DFT results

perovskite LaYO3, (100) surface, 6.0-Å-thick slab by HISS → calculated electronic band gap 4.79 eV
Ag5SnSe6 (space group C2/m), (010) surface, 17.3-Å-thick slab by OFR2 → density of states within about 0.2 eV of the Fermi energy 0.517 states/eV per atom
Sr4Ir3PtSi4 (space group I-42m) by GGA-PBEsol → volume per atom 23.2 Å3/atom
Ru3CoNiAl5 (space group P4mm), (110) surface, 6.3-Å-thick slab by GGA-PBEsol → mean NN distance 2.491 angstrom, height difference between the highest and lowest nuclei in the film 4.235 angstrom, shortest nearest-neighbor distance 2.396 angstrom
MgLa2SiO6 (space group R-3), Ga dopant on a Si site, substituted fraction x = 1/4 by r²SCAN → cell parameter a 5.456 angstrom, cell length c 13.20 angstrom, doped-site bond distance d_avg, averaged over the 6 nearest neighbours 1.947 angstrom, relative variation of the volume per atom 2.547 %
Pd2AuIn2, (100) film, slab thickness of about 11 Å, indexed in the ordered cell, In atoms nearest the surface replaced with Sn by r²SCAN → density of states within about 0.2 eV of the Fermi energy 0.331 states/eV per atom
Pt3Pd7 (space group P-1), Cu dopant on a Pd site (site 1 of 4), substituted fraction x = 1/21 by PET-OMat-S (machine-learned potential) → energy of substitution -0.22 eV
Mn2CoSn (space group F-43m) by optPBE-vdW (remark: doubtful) → magnetization M 0.75 μ_B/atom; vs measured: saturation moment per atom 0.745 μB (polycrystal, 5 K, SQUID)
delafossite PdCoO2 (space group R-3m), Si substituting for O, 1 in 14 by GGA-PBEsol → density of states within about 0.4 eV of the Fermi energy 0.492 states/eV per atom, spin polarization P close to the Fermi level 2.48 %, cell spin magnetic moment 1.697 μB, largest atomic spin magnetic moment 0.419 μB
BeGeSb2 (space group I-42d), Ga dopant on a Ge site, substituted fraction x = 1/10 by r²SCAN → cell parameter a 5.867 angstrom, cell length c 11.77 angstrom, doped-site bond distance d_avg, averaged over the 4 nearest neighbours 2.633 angstrom, relative variation of the volume per atom -0.201 %
Mn2Ni3Ge (space group R-3m), Sb dopant on a Ge site, substituted fraction x = 1/4 by r²SCAN → cell parameter a 4.863 angstrom, cell length c 11.39 angstrom, doped-site bond distance d_avg, averaged over the 6 nearest neighbours 2.438 angstrom, relative variation of the volume per atom 2.851 %
WMoIrAg (space group Pmma) by PET-OMat-S (machine-learned potential) → isotropic shear modulus μ (Hill approximation) 94.52 GPa, Hill-averaged Young's modulus 251.1 GPa, Hill-averaged Poisson ratio 0.328, polycrystalline P-wave velocity 4.898 km/s, speed of sound (shear waves, polycrystal) 2.477 km/s, elastic Debye temperature θD 330.7 K
SrTaF7 (space group P21/m), (010) surface, 7.2-Å-thick slab by DFT-LDA → IP 9.57 eV
CaYPd4Al2 (space group P-6m2) by SevenNet-0 (machine-learned potential) → bulk modulus B 84 GPa
Zr2Ag3 (space group I4/mmm), (110) surface, 4.7-Å-thick slab by v2-sregTM → work function 4.03 eV
TiMoPd6 (space group Pmm2), neutral missing Ti atom, supercell of 32 atoms by r²SCAN → mean radial shift ⟨Δr⟩ of the defect's first neighbours (negative if inward) -0.004 angstrom, largest host-atom relaxation distance 0.044 angstrom
MgLaAu4Zn2 (space group R-3m), Li dopant on a Mg site, substituted fraction x = 1/4 by HSEsol → density of states within about 0.4 eV of the Fermi energy 0.367 states/eV per atom
CoPdNi3 (space group Cm), (010) surface, 7.6-Å-thick slab by r²SCAN → density of states within about 0.2 eV of the Fermi energy 0.857 states/eV per atom, spin polarization P close to the Fermi level -67.96 %, largest atomic spin magnetic moment 2.194 μB
In2GaP2As (space group Cm), (010) surface, 6.1-Å-thick slab by r²SCAN+D3(BJ)-ATM → electron affinity χ 4.55 eV
Na4BaAs2 (space group R-3m), neutral missing Na atom (11-fold site), supercell of 28 atoms by GGA-PBEsol → calculated widest band gap in the vicinity of the Fermi level 0.648 eV, calculated HOMO-LUMO gap 0.000 eV
Al7P4As3 (space group R3), Ge dopant on a P site (site 2 of 2), substituted fraction x = 1/12 by HSE → calculated widest band gap in the vicinity of the Fermi level 1.780 eV, calculated HOMO-LUMO gap 0.000 eV
Sr2Ca3Ir2 (space group P-1) by r²SCAN → cell parameter a 4.272 angstrom, unit-cell parameter b 6.366 angstrom, cell length c 8.661 angstrom, ρ 5.502 g/cc, mean NN distance 2.971 angstrom, average bond length from Ir to its 9 closest atoms 3.160 angstrom
BaPdGa (space group P213) by HSE → calculated electronic band gap 0.00 eV
Co4NiCu2 (space group C2/m) by HSE → density of states within about 0.4 eV of the Fermi energy 0.241 states/eV per atom, largest atomic spin magnetic moment 2.257 μB